IO6Rb3Sr (C2/c, no. 15) by r²SCAN => V/N 19.1 Å3/atom
Mg3S2Se (Immm, no. 71) by r²SCAN => magnetization M 0.00 μB per atom
Ca2FeNbO6 (P21/c, no. 14) by r2SCAN+U => V/N 11.7 Å3/atom
AlBaGaMg2N4 (I-4, no. 82) by PBEsol ΔSCF, scaled to measurement => estimated energy of the first Ce³⁺ 4f–5d absorption band 2.42 eV
N3Nb2Ta (P-6m2, no. 187), (10-12) facet by r²SCAN => surface energy σ 3.06 J/m²
Tl2HfO3 (P-3) by r2SCAN+rVV10 => magnetization M 0.00 μB per atom
ScNiAs (P-62m) by HSE06 => calculated band gap E_g 0.00 eV
Y3O3(OH)Se (R-3m) by optB86b-vdW => crystal density 5.18 g/cc, formation energy with respect to competing phases 22 meV/atom
AuIn (Fm-3m, no. 225) by r²SCAN => formation energy -0.22 eV atom⁻¹; vs experiment: AuIn (phase not stated): formation enthalpy -10.8 kcal/mol (298.15 K)
In2S4Zn (P21/m, no. 11) by HSE06 => calculated band gap E_g 2.49 eV; vs experiment: In2S4Zn (phase not stated): band gap 2.6 eV (single crystal, photoelectric measurements)
O7Si2Y2 (P41212, no. 92) by HSE06 => calculated band gap E_g 6.97 eV
BiSbO2S (Pnma) by r2SCAN+D4 => V/N 20.1 Å3/atom
AsRbSe2 (P21/c, no. 14) by r²SCAN => crystal density 4.05 g/cc, formation energy with respect to competing phases 6 meV/atom, energy of cohesion 2.89 eV atom⁻¹
BaIn4LaNi4 (P2/m, no. 10), (40-1) facet, no spin by GGA-PBEsol => surface energy σ 0.93 J/m²
Ge2Pd (Cmce, no. 64) by r²SCAN => formation energy -0.15 eV atom⁻¹
PbSiO4 (I41/amd) by r²SCAN => magnetization M 0.00 μB per atom
Ca2InPb2Te6Y (C2/m, no. 12), (001) facet by r²SCAN => surface energy σ 0.25 J/m²
AlCuSiTe4 (I-4, no. 82), carriers: holes by HSE06 with spin-orbit coupling where it matters, averaged at 300 K, over all directions => average hole effective mass (HSE06) 0.51 mₑ
Mg2Ni9Pr (R-3m, no. 166) by r²SCAN => modulus of rigidity 67 GPa, Young's modulus (Y) 174 GPa
TcV2 (P-3m1, no. 164) by r²SCAN => V/N 13.4 Å3/atom
GeSr (P212121, no. 19) by r²SCAN => modulus of rigidity 23 GPa, Young's modulus (Y) 57 GPa
Al3SbTe3 (Cm) by r2SCAN+rVV10 => magnetization M 0.00 μB per atom
ScZrCu2As3 (P63mc) by r²SCAN => crystal density 6.33 g/cc, formation energy with respect to competing phases 13 meV/atom, energy of cohesion 4.59 eV atom⁻¹, total density of states (TDOS) at E_F 0.16 per eV per atom
GeNi2P (Pbca, no. 61) by r²SCAN => V/N 12.9 Å3/atom
GeSc2Se (R-3m, no. 166) by r²SCAN => modulus of rigidity 50 GPa, Young's modulus (Y) 125 GPa
Al5As3Se3 (Cm, no. 8), (110) facet by r2SCAN+rVV10 => surface energy σ 0.77 J/m²
C3N4Ti6V2 (I4/mmm, no. 139) by r²SCAN => magnetization M 0.00 μB per atom
CaMo2O4 (Fd-3m, no. 227) by r2SCAN+U => formation energy -2.35 eV atom⁻¹
NO5SiTm2Y (Cmc21, no. 36) by a fit to the RPA's screening (on r2SCAN's bands) => inverse screening length 1.42 Å⁻¹
As3CdGa3Te (P63mc, no. 186) by r²SCAN => crystal density 5.44 g/cc, formation energy with respect to competing phases 85 meV/atom, energy of cohesion 2.96 eV atom⁻¹
Co17Ni12 (I-43m, no. 217) by r²SCAN => elongation of the equilibrium crystal shape 1, equilibrium crystal shape (ECS) flatness 1, Wulff-averaged surface energy 2.28 J/m², formation energy at a particle size of 5 nm 0.268 eV atom⁻¹, sphericity Ψ of the equilibrium particle shape 0.97, proportion of the equilibrium crystal habit covered by {100} faces 16 %
HgO6Zn5 (P31m, no. 157) by r2SCAN+rVV10 => formation energy -1.42 eV atom⁻¹